Computed values

PET-OMat-S (machine-learned potential) gives BaCu2GeS3Se in P1 (+1% biaxial strain in the (100) plane) (remark: doubtful: this method may have relaxed the cell to another structure than the given one; without LO-TO splitting) a maximum zone-center phonon frequency (no LO-TO splitting) of 354 cm⁻¹.
MACE-MPA-0 (machine-learned potential) gives Au2Al2SeS3 in C2 (remark: without LO-TO splitting) a maximum zone-center phonon frequency (no LO-TO splitting) of 389 cm⁻¹.
In experiments on ZnTe (F-43m), the highest zone-centre phonon is 177 cm⁻¹ (zinc blende, single crystal, 300 K, off-resonance Raman). DFT (LDA) predicts that ZnTe in #216 (remark: without LO-TO splitting) has a maximum zone-center phonon frequency (no LO-TO splitting) of 190 cm⁻¹.
PET-OMat-S (machine-learned potential) predicts that LaOF in #216 (remark: without LO-TO splitting) has a maximum zone-center phonon frequency (no LO-TO splitting) of 344 cm⁻¹.
HISS+SOC predicts that TiHfPb2O6 in #44 (8 GPa) (remark: without LO-TO splitting) has a maximum zone-center phonon frequency (no LO-TO splitting) of 893 cm⁻¹.
In experiments on CuO (monoclinic tenorite, C2/c), the highest zone-centre phonon is 633.5 cm⁻¹ (powder, in situ Raman). vdW-DF3-opt2 gives CuO in #131 (remark: without LO-TO splitting) a maximum zone-center phonon frequency (no LO-TO splitting) of 528 cm⁻¹.
DFT-r2SCAN predicts that Cu3Sr2Ge in #166 (remark: without LO-TO splitting) has a maximum zone-center phonon frequency (no LO-TO splitting) of 163 cm⁻¹.
DFT-r2SCAN gives Sn2Si3Ge5 in #160 (+1.5% shear deformation between [0001] and [1-100]) (remark: without LO-TO splitting) a maximum zone-center phonon frequency (no LO-TO splitting) of 393 cm⁻¹.
DFT-r2SCAN predicts that Ni2W3 in #12 (remark: without LO-TO splitting) has a maximum zone-center phonon frequency (no LO-TO splitting) of 267 cm⁻¹.
As measured, unstrained VSr2O4 (tetragonal K2NiF4-type, I4/mmm) has a highest zone-centre phonon of 612 cm⁻¹ (ceramic, 13 K, infrared reflectivity). DFT-r2SCAN predicts that layered perovskite VSr2O4 ((100) plane strained biaxially by +2.4%, remaining dimensions unchanged) (remark: without LO-TO splitting) has a maximum zone-center phonon frequency (no LO-TO splitting) of 542 cm⁻¹.
rVV10 predicts that BiPS2I2 in #6 (at the lattice parameters of BiPSe2I2) (remark: without LO-TO splitting) has a maximum zone-center phonon frequency (no LO-TO splitting) of 402 cm⁻¹.
DFT-PBEsol gives NbTiGe in #25 (remark: without LO-TO splitting) a maximum zone-center phonon frequency (no LO-TO splitting) of 355 cm⁻¹.
DFT-r2SCAN gives In5GaS8 in I-4 (at 8 GPa) (remark: without LO-TO splitting) a maximum zone-center phonon frequency (no LO-TO splitting) of 343 cm⁻¹.
DFT-PBEsol gives Be2C3 in #58 (remark: without LO-TO splitting) a maximum zone-center phonon frequency (no LO-TO splitting) of 1862 cm⁻¹.
DFT-HSE06 predicts that ZnCaSi in #109 (remark: without LO-TO splitting) has a maximum zone-center phonon frequency (no LO-TO splitting) of 321 cm⁻¹.
DFT-PBEsol predicts that HfZrTi2As2 in I4mm (at 5 GPa) (remark: without LO-TO splitting) has a maximum zone-center phonon frequency (no LO-TO splitting) of 373 cm⁻¹.